First-principles data

WMo3N4 (C2/m), (100)-plane biaxial strain: -2.4% | GGA-PBEsol | average volume per atom 9.5 A^3/atom
BaSbCl (Cc), +1.5% uniaxial strain along [010] | GGA-PBEsol | average volume per atom 36.1 A^3/atom
La2CoO4 (I4/mmm), (001)-plane biaxial strain: -2.4% | SevenNet-l3i5 (machine-learned potential) | average volume per atom 13.6 A^3/atom [expt.: unstrained La2CoO4 (Cmce): volume = 13.50 Å³/atom (diffraction)]
trigonal elemental selenium | PBE+D3(BJ) | average volume per atom 24.4 A^3/atom [expt.: volume = 27.26 Å³/atom (diffraction)]
CsBiZr2O6 (P4/mmm) | GGA-PBE | average volume per atom 14.8 A^3/atom
Sc5In2N7 (C2/m) | SevenNet-0 (machine-learned potential) | average volume per atom 11.9 A^3/atom
ZnO (P63/mmc) | PET-MAD-S 1.6+D3(BJ) (machine-learned potential) | average volume per atom 13.3 A^3/atom [expt.: ZnO (P63mc): volume = 11.90 Å³/atom (298 K, diffraction)]
V6SnGe (Pm-3) | GGA-PBE | average volume per atom 14.4 A^3/atom